Computed values

Compound & Space group & System & Functional & Remark & Calculated smallest direct band-gap energy Eg,dir [eV] & measured \\
\hline
cubic Cs₂SnBr₆ & - & - & DFT (PBEsol) & - & 1.28 & - \\
Zn2GeO4 & R-3 & on the r2SCAN structure & an optimally tuned hybrid with spin-orbit coupling & - & 5.29 & band gap 4.4 eV (powder, diffuse reflectance) \\
CdSiO₃ & #14 & - & r2SCANh & - & 4.28 & band gap 5.1 eV (powder, 10 K, synchrotron UV-VUV luminescence excitation edge) \\
δ-CsPbI₃ & #62 & - & r2SCAN+D4 & - & 2.92 & - \\
ordered GaSn₀.₅Ge₀.₅S₃ & #43 & using the r2SCAN-rVV10 relaxed structure & an optimally tuned hybrid with spin-orbit coupling & - & 2.66 & - \\
scacchite (MnCl2) & R-3m & - & HSE06 hybrid DFT & - & 5.29 & - \\
Si & - & - & HSE06+D3 & - & 3.32 & smallest direct gap 3.3 eV (diamond, 300 K) \\
Pb₂NbO₂(SeO₃)₂Cl & #4 & at the r2SCAN geometry & TASK & - & 3.33 & - \\
Zn₃As₂ & #137 & at the r2SCAN geometry & HISS & - & 0.88 & Zn3As2 (I41/acd): band gap 1.0 eV \\
In₄(P₂S₆)₃ & #14 & - & HSEsol & - & 2.61 & - \\
B₆P & #166 & - & LAK & - & 3.02 & - \\
NiWO4 & P2/c & on the r2SCAN+U structure & PBEsol-1/2 & - & 1.35 & NiWO4 (P2/c): smallest direct gap 3.0 eV (nanostructure, UV-Vis-NIR absorbance) \\
santarosaite (CuB₂O₄) & - & - & PBE0 & - & 4.58 & band gap 4.0 eV (tetragonal, single crystal, optical absorption) \\
mohite (Cu₂SnS₃) & - & - & HSE06+D3 & - & 0.85 & - \\
orthorhombic CsPbBr₃ & - & using the r2SCAN-rVV10 relaxed structure & DD-RSH-CAM with spin-orbit coupling & - & 2.32 & - \\
tetragonal BiOBr & - & using the r2SCAN-rVV10 relaxed structure & DD-r2SCANH with spin-orbit coupling & - & 3.32 & smallest direct gap 3.0 eV (293 K, optical absorption) \\
CsH₂PO₄ & #11 & - & MS2 & - & 5.80 & - \\
tetragonal CsPb₂Br₅ & - & - & r2SCAN meta-GGA & - & 3.66 & - \\
AuCl3 & P21/c & - & B3LYP & it relaxed far from the starting structure & 3.13 & - \\
tetragonal zircon BiVO₄ & #141 & - & r2SCAN meta-GGA & - & 2.86 & - \\
Pb₂(VO)₃(SeO₃)₅ & #62 & - & HSE06+D3 & - & 3.90 & - \\
Rb₃Sb₂Br₉ & #164 & using the r2SCAN-rVV10 relaxed structure & CAM-B3LYP & - & 4.72 & optical gap 2.48 eV \\
chalcopyrite MgSiP2 & I-42d & - & DFT-LDA & - & 1.12 & band gap 2.2 eV \\
CdMoTeO6 & P-421m & - & revPBE & it relaxed far from the starting structure & 3.43 & band gap 3.59 eV (tetragonal) \\